DFT results

formula; symmetry; functional; remark; result; lab value
half-Heusler MgPtSb; F-43m; r²SCAN; -; "highest phonon frequency ω_max 254 cm-1; average phonon frequency ⟨ω⟩ 152 cm-1; Debye temperature from the first moment of the phonon density of states 292 K; largest frequency gap in the phonon band structure 82 cm-1; zero-point energy (ZPE) 28.3 meV/atom; specific heat at constant volume at 298 K 0.208 J/g·K"; -
Ba₃In₂P₄; #58; r²SCAN+rVV10; -; "highest phonon frequency ω_max 317 cm-1; zone-center wavenumber ν_LO of the highest longitudinal mode 317 cm-1; average phonon frequency ⟨ω⟩ 155 cm-1; Debye temperature from the first moment of the phonon density of states 298 K; largest frequency gap in the phonon band structure 29 cm-1; zero-point energy (ZPE) 28.9 meV/atom"; -
ScCo₂Si₂; #139; r²SCAN; -; "highest phonon frequency ω_max 490 cm-1; average phonon frequency ⟨ω⟩ 284 cm-1; Debye temperature from the first moment of the phonon density of states 544 K; largest frequency gap in the phonon band structure 86 cm-1; zero-point energy (ZPE) 52.7 meV/atom; specific heat at constant volume at 298 K 0.481 J/g·K"; -
Mg₅TeSe₄; #119; r²SCAN+rVV10; -; "highest phonon frequency ω_max 335 cm-1; zone-center wavenumber ν_LO of the highest longitudinal mode 334 cm-1; average phonon frequency ⟨ω⟩ 186 cm-1; Debye temperature from the first moment of the phonon density of states 356 K; largest frequency gap in the phonon band structure 81 cm-1; zero-point energy (ZPE) 34.6 meV/atom"; -
K2SrP4O12; I-4; r²SCAN; -; "highest phonon frequency ω_max 1333 cm-1; zone-center wavenumber ν_LO of the highest longitudinal mode 1330 cm-1; average phonon frequency ⟨ω⟩ 480 cm-1; Debye temperature from the first moment of the phonon density of states 920 K; largest frequency gap in the phonon band structure 97 cm-1; zero-point energy (ZPE) 89.2 meV/atom"; -
PS₂F; #52; r²SCAN+rVV10; -; "highest phonon frequency ω_max 822 cm-1; zone-center wavenumber ν_LO of the highest longitudinal mode 822 cm-1; average phonon frequency ⟨ω⟩ 321 cm-1; Debye temperature from the first moment of the phonon density of states 617 K; largest frequency gap in the phonon band structure 130 cm-1; zero-point energy (ZPE) 59.8 meV/atom"; -
Ba₂In₂O₅ (barium indium oxide); #12; r²SCAN; -; "highest phonon frequency ω_max 633 cm-1; zone-center wavenumber ν_LO of the highest longitudinal mode 633 cm-1; average phonon frequency ⟨ω⟩ 254 cm-1; Debye temperature from the first moment of the phonon density of states 487 K; largest frequency gap in the phonon band structure 0 cm-1; zero-point energy (ZPE) 47.2 meV/atom"; -
NiPt2Se6; C2/m; r²SCAN+rVV10; may be too low, without LO-TO splitting; highest phonon frequency ω_max 288 cm-1; -
olivine-type cobalt(III) phosphate; -; r²SCAN+U; -; "highest phonon frequency ω_max 1173 cm-1; average phonon frequency ⟨ω⟩ 484 cm-1; Debye temperature from the first moment of the phonon density of states 929 K; largest frequency gap in the phonon band structure 282 cm-1; zero-point energy (ZPE) 90.0 meV/atom; specific heat at constant volume at 298 K 0.639 J/g·K"; -
GdScO₃ (gadolinium scandium oxide); #148; r²SCAN; -; "highest phonon frequency ω_max 636 cm-1; zone-center wavenumber ν_LO of the highest longitudinal mode 634 cm-1; average phonon frequency ⟨ω⟩ 321 cm-1; Debye temperature from the first moment of the phonon density of states 615 K; largest frequency gap in the phonon band structure 0 cm-1; zero-point energy (ZPE) 59.6 meV/atom"; -
SrCaGa₄O₈; #44; r²SCAN; -; "highest phonon frequency ω_max 825 cm-1; zone-center wavenumber ν_LO of the highest longitudinal mode 825 cm-1; average phonon frequency ⟨ω⟩ 350 cm-1; Debye temperature from the first moment of the phonon density of states 672 K; largest frequency gap in the phonon band structure 40 cm-1; zero-point energy (ZPE) 65.1 meV/atom"; -
As2OS2; P1; r²SCAN+rVV10; -; "highest phonon frequency ω_max 770 cm-1; zone-center wavenumber ν_LO of the highest longitudinal mode 770 cm-1; average phonon frequency ⟨ω⟩ 249 cm-1; Debye temperature from the first moment of the phonon density of states 478 K; largest frequency gap in the phonon band structure 78 cm-1; zero-point energy (ZPE) 46.3 meV/atom"; -
La4N2Te3; C2/m; r²SCAN+rVV10; -; "highest phonon frequency ω_max 564 cm-1; zone-center wavenumber ν_LO of the highest longitudinal mode 560 cm-1; average phonon frequency ⟨ω⟩ 170 cm-1; Debye temperature from the first moment of the phonon density of states 327 K; largest frequency gap in the phonon band structure 70 cm-1; zero-point energy (ZPE) 31.7 meV/atom"; -
InGaS2; I4/mcm; r²SCAN; may be too low, without LO-TO splitting; highest phonon frequency ω_max 397 cm-1; -
RbNa₂BO₃; #59; r²SCAN; -; "highest phonon frequency ω_max 1329 cm-1; zone-center wavenumber ν_LO of the highest longitudinal mode 1329 cm-1; average phonon frequency ⟨ω⟩ 384 cm-1; Debye temperature from the first moment of the phonon density of states 738 K; largest frequency gap in the phonon band structure 243 cm-1; zero-point energy (ZPE) 71.5 meV/atom"; -
C15 TaV₂; #227; r²SCAN; -; "highest phonon frequency ω_max 361 cm-1; average phonon frequency ⟨ω⟩ 187 cm-1; Debye temperature from the first moment of the phonon density of states 359 K; largest frequency gap in the phonon band structure 8 cm-1; zero-point energy (ZPE) 34.8 meV/atom; specific heat at constant volume at 298 K 0.246 J/g·K"; Debye temperature 295 K (polycrystal, from elastic constants, resonant ultrasound spectroscopy)
Zr₄Al₃; #191; r²SCAN; -; "highest phonon frequency ω_max 388 cm-1; average phonon frequency ⟨ω⟩ 202 cm-1; Debye temperature from the first moment of the phonon density of states 387 K; largest frequency gap in the phonon band structure 0 cm-1; zero-point energy (ZPE) 37.5 meV/atom; specific heat at constant volume at 298 K 0.359 J/g·K"; -
K2Sn(OH)6; R-3; r²SCAN; -; "highest phonon frequency ω_max 3566 cm-1; zone-center wavenumber ν_LO of the highest longitudinal mode 3566 cm-1; average phonon frequency ⟨ω⟩ 863 cm-1; Debye temperature from the first moment of the phonon density of states 1655 K; largest frequency gap in the phonon band structure 2347 cm-1; zero-point energy (ZPE) 160.4 meV/atom"; -
La₃SiN₄F; #62; r²SCAN; -; "highest phonon frequency ω_max 899 cm-1; zone-center wavenumber ν_LO of the highest longitudinal mode 899 cm-1; average phonon frequency ⟨ω⟩ 329 cm-1; Debye temperature from the first moment of the phonon density of states 630 K; largest frequency gap in the phonon band structure 172 cm-1; zero-point energy (ZPE) 61.1 meV/atom"; -
ScAlWO₆; #163; r²SCAN; -; "highest phonon frequency ω_max 844 cm-1; average phonon frequency ⟨ω⟩ 414 cm-1; Debye temperature from the first moment of the phonon density of states 795 K; largest frequency gap in the phonon band structure 47 cm-1; zero-point energy (ZPE) 77.0 meV/atom; specific heat at constant volume at 298 K 0.454 J/g·K"; -
FeIrBr6; P-31c; r²SCAN+U+rVV10; -; "highest phonon frequency ω_max 238 cm-1; average phonon frequency ⟨ω⟩ 139 cm-1; Debye temperature from the first moment of the phonon density of states 266 K; largest frequency gap in the phonon band structure 27 cm-1; zero-point energy (ZPE) 25.8 meV/atom; specific heat at constant volume at 298 K 0.262 J/g·K"; -
BaMnBiF; #129; r²SCAN+rVV10; -; "highest phonon frequency ω_max 316 cm-1; zone-center wavenumber ν_LO of the highest longitudinal mode 312 cm-1; average phonon frequency ⟨ω⟩ 135 cm-1; Debye temperature from the first moment of the phonon density of states 258 K; largest frequency gap in the phonon band structure 0 cm-1; zero-point energy (ZPE) 25.0 meV/atom"; -
Fe2Mo3O12; Pbcn; r²SCAN+U; -; "highest phonon frequency ω_max 1003 cm-1; zone-center wavenumber ν_LO of the highest longitudinal mode 1003 cm-1; average phonon frequency ⟨ω⟩ 385 cm-1; Debye temperature from the first moment of the phonon density of states 738 K; largest frequency gap in the phonon band structure 366 cm-1; zero-point energy (ZPE) 71.5 meV/atom"; Fe2Mo3O12 (P21/c): Debye temperature 250 K (Mossbauer)
α-Zr₂N₂S; -; r²SCAN; -; "highest phonon frequency ω_max 704 cm-1; zone-center wavenumber ν_LO of the highest longitudinal mode 690 cm-1; average phonon frequency ⟨ω⟩ 344 cm-1; Debye temperature from the first moment of the phonon density of states 660 K; largest frequency gap in the phonon band structure 24 cm-1; zero-point energy (ZPE) 64.0 meV/atom"; -